Computed values

| compound | space group | case | theory | remark | result | expt. |
|---|---|---|---|---|---|---|
| Fe3Ir | P4/mmm | +3.6% biaxial strain in the (001) plane, other dimensions held | WC | doubtful | average band velocity magnitude at E<sub>F</sub> 3.274 10⁵ m/s | - |
| orthorhombic CoPtPd<sub>2</sub> intermetallic | Pmm2, No. 25 | - | EAM (force field) | - | arithmetic mean of the Voigt and Reuss shear moduli 67.71 GPa; E<sub>Hill</sub> 185.8 GPa; polycrystalline Poisson's ratio ν (Hill average) 0.372; aggregate compressional wave velocity V<sub>P</sub> 4.877 km s⁻¹; speed of sound (shear waves, polycrystal) 2.199 km s⁻¹; Debye temperature from elastic constants 307.5 K | - |
| orthorhombic titanium vanadium oxide (Ti<sub>3</sub>VO<sub>8</sub>) | C222, No. 21 | - | r2SCAN meta-GGA | - | formation enthalpy -3.17 eV per atom | - |
| monoclinic NOFCl<sub>2</sub> | P2<sub>1</sub>/c, No. 14 | - | r²SCAN+D3(BJ) | - | average distance from the N site to its 2 nearest neighbors 1.370 Å | - |
| trigonal ordered InP<sub>0.5</sub>As<sub>0.5</sub> | P-3m1, No. 164 | P-3m1 ordering, 25% unlike pairs | SCAN+rVV10 | doubtful: it includes the strain energy of another functional's geometry | total energy minus that of the P-3m1 configuration in which 12% of pairs are unlike -1.113 meV/atom | - |
| TlInF6 | R-3 | on the lattice of TlGaF6 | SevenNet-0 (machine-learned potential) | - | elastic constant C<sub>44</sub> 28.69 GPa; polycrystalline Poisson's ratio ν (Hill average) 0.322; aggregate compressional wave velocity V<sub>P</sub> 2.851 km s⁻¹; speed of sound (shear waves, polycrystal) 1.460 km s⁻¹; Debye temperature from elastic constants 198.7 K | - |
| KHI2 | R-3m | - | AM05 | - | CBM effective mass 0.48 m_e | - |
| Hf6PtAl2 | P-62m | - | rev-vdW-DF2 | - | electronic density of states near the Fermi level (within about 0.2 eV) 0.885 states/eV per atom | - |
| 1T-TiS2 | P-3m1 | - | DFT-LDA | - | K<sub>0</sub> 58 GPa | bulk modulus = 45.9 GPa (by x-ray diffraction under pressure) |
| tetragonal palladium cadmium antimonide (Pd<sub>6</sub>CdSb) | P4/mmm, No. 123 | - | r2SCAN meta-GGA | - | formation enthalpy -0.36 eV per atom | - |
| trigonal titanium molybdenum rhenium selenide (TiMoReSe<sub>6</sub>) | P3m1, No. 156 | - | DFT-LDA | - | net magnetization 0.00 μB/atom | - |
| Ni4AgCu | Amm2 | - | EAM (force field) | - | lowest optical phonon frequency at Γ (imaginary shown as negative) 97.31 1/cm | - |
| tetragonal strontium rhodium silicide (SrRh<sub>2</sub>Si<sub>2</sub>) | I4/mmm, No. 139 | - | HSE06 hybrid DFT | - | calculated E<sub>g</sub> 0.00 eV | - |
| monoclinic FePd<sub>4</sub>Ni<sub>4</sub> intermetallic | C2/m, No. 12 | (100) in-plane biaxial strain of -2% | HSE06 hybrid DFT | - | electronic density of states near the Fermi level (within about 0.2 eV) 0.313 states/eV per atom; spin polarisation of the electronic states near the Fermi level -50.94 %; maximum local spin moment 3.668 Bohr magnetons | - |
| triclinic C<sub>14</sub>H<sub>4</sub>S<sub>12</sub> | P-1, No. 2 | (010) in-plane biaxial strain of +2.4% | PET-OMat-S+D3(BJ) (machine-learned potential) | - | strain energy E<sub>s</sub> 1.058 meV/atom; average in-plane stress (tensile positive) 0.454 GPa | - |
| Sr2CoNbO6 | Fm-3m | - | HSE06 hybrid DFT | - | calculated minimum vertical band gap 3.693 eV | - |
| monoclinic Zr<sub>3</sub>Ni<sub>4</sub>Zn<sub>2</sub> intermetallic | C2/m, No. 12 | - | DFT (PBEsol) | - | calculated E<sub>g</sub> 0.00 eV | - |
| orthorhombic calcium scandium oxide (CaSc<sub>2</sub>O<sub>4</sub>) | Pnma, No. 62 | +1.5% uniaxial strain parallel to [010] | r2SCAN meta-GGA | - | calculated minimum vertical band gap 4.015 eV | - |
| rhombohedral PdHg<sub>2</sub>Zn<sub>2</sub> intermetallic | R-3m, No. 166 | - | PET-OMat-S (machine-learned potential) | - | volume 18.1 Å³ per atom | - |
| orthorhombic Fe<sub>2</sub>PtCo<sub>3</sub>Ir<sub>2</sub> intermetallic | Pmmm, No. 47 | - | DFT (PBEsol) | - | volume 12.1 Å³ per atom | - |
| BiSbTe | P4/nmm | - | HSE06 hybrid DFT | doubtful: it includes the strain energy of another functional's geometry | formation enthalpy 0.05 eV per atom | - |
| cubic PbHfO3 | Pm-3m | - | HSE06 hybrid DFT | - | calculated minimum vertical band gap 3.549 eV; median energy of optical excitations 7.319 eV | PbHfO3 (perovskite, Pbam): band gap = 3.4 eV (optical measurement) |
| tetragonal Nb<sub>4</sub>Ag intermetallic | I4/m, No. 87 | - | DFT (PBEsol) | - | elastic constant C<sub>33</sub> 231.6 GPa; elastic constant C<sub>44</sub> 57.00 GPa; polycrystalline Poisson's ratio ν (Hill average) 0.355; aggregate compressional wave velocity V<sub>P</sub> 5.107 km s⁻¹; speed of sound (shear waves, polycrystal) 2.418 km s⁻¹; Debye temperature from elastic constants 311.6 K | - |
| MgCd3S2Se2 | R3m | - | r2SCAN meta-GGA | - | CBM effective mass 0.15 m_e | - |